DFT results

We ran SevenNet-l3i5 (machine-learned potential) on AlSb in F-43m and found that its volume is 30.3 Å³ per atom. Experiment gives it a volume of 28.86 Å³/atom (diffraction).

We ran MACE-MPA-0+D3(BJ) (machine-learned potential) on ordered TiPtGe₀.₅Si₀.₅ in R3m and found that its volume is 17.0 Å³ per atom.